| crystal | symmetry | system | theory | remark | highest spin moment of any atom [Bohr magnetons] | experiment |
|---|---|---|---|---|---|---|
| triclinic ordered PbSe₀.₅Te₀.₅ | P1, no. 1 | neutral Pb-on-Se antisite (site 2 of 3), supercell size: 24 atoms | PBEsol | - | 0.013 | - |
| rhombohedral manganese(II) sulfide (MnS) | R3̄m, no. 166 | - | PBE | - | 4.424 | MnS (α, Fm-3m): ordered moment = 5 μB (for Mn, 4.2 K) |
| BAs | - | O substituting for As in a sheet, 1 in 16 | PBEsol | - | 0.046 | - |
| orthorhombic Br₂CoCrS₂ | Pmm2, no. 25 | nanosheet, thickness 1 layer | rev-vdW-DF2 | - | 2.762 | - |
| monoclinic BiIMnSe₂ | C2/m, no. 12 | - | SCAN | - | 4.410 | - |
| rhombohedral CuMgO₃ | R3̄, no. 148 | - | r2SCAN+D3(BJ) | - | 0.537 | - |
| rhombohedral AgI₆LiRe | R3, no. 146 | nanosheet, thickness 1 layer | rev-vdW-DF2 | - | 2.224 | - |
| rhombohedral MnNiO₆Ti₂ | R3, no. 146 | - | HSE06 | not the ground state | 4.523 | - |
| monoclinic GeN₄Si₂ | Pm, no. 6 | neutral N monovacancy (site 2 of 8), supercell size: 28 atoms | PBE | - | 0.198 | - |
| ilmenite-type manganese metagermanate | - | - | PBEsol | - | 4.279 | ordered moment = 4.6 μB (for Mn, at 4.2 K, by neutron diffraction, on a powder) |
| VAlO3 | R3c | - | PBE | - | 1.865 | - |
| FeTaO4 | Cmcm | - | SCAN | - | 4.166 | FeTaO4 (P42/mnm): ordered moment = 2.96 μB (for Fe, 77 K) |